Computed values

[BLYP] α-Sn in Fd-3m (remark: without LO-TO splitting): ω_max(Γ) = 158 cm^-1; vs lab value: Sn (diamond cubic (alpha-Sn), Fd-3m): highest zone-centre phonon = 198 cm⁻¹ (film, 300 K, Raman spectroscopy)
[DFT-PBE] wurtzite BeO in P63mc: volume per atom = 7 A^3/atom; vs lab value: volume = 6.90 Å³/atom (diffraction)
[r²SCAN0] Ga2SrS4 in Fddd, geometry optimized with r2SCAN: computed band-gap energy = 4.9 eV; vs lab value: band gap = 4.4 eV (orthorhombic)
[MS2] Ti4AlN3 MAX phase: formation energy from the elements = -1.6 eV per atom